First-principles data

tetragonal Cs5Bi2At in I4/mcm was studied in r²SCAN+rVV10, where its energy of formation equals -0.80 eV per atom. Within r²SCAN+rVV10, monoclinic ZnAl2Te2Se2 in C2 is found to have an energy of formation of -0.74 eV per atom. tetragonal La2PtGa8 in P4/mmm was studied in r²SCAN, where its energy of formation equals -0.56 eV per atom. monoclinic PdAl2Cl8 in P21/c was studied in r²SCAN+rVV10, where its energy of formation equals -1.50 eV per atom. rhombohedral Na2TlCeBr6 in R3 was studied in r²SCAN+U, where its energy of formation equals -1.80 eV per atom. Within r²SCAN+U, orthorhombic CsMgNpF6 in Imma is found to have an energy of formation of -3.75 eV per atom. Tl2O3 in Ia-3 was studied in r²SCAN, where its energy of formation equals -0.78 eV per atom. Experiment gives it a formation enthalpy of -0.809 eV/atom (298 K, Kubaschewski thermochemical tables). Within r²SCAN+U, monoclinic Co3O2F4 in C2/m is found to have an energy of formation of -1.82 eV per atom.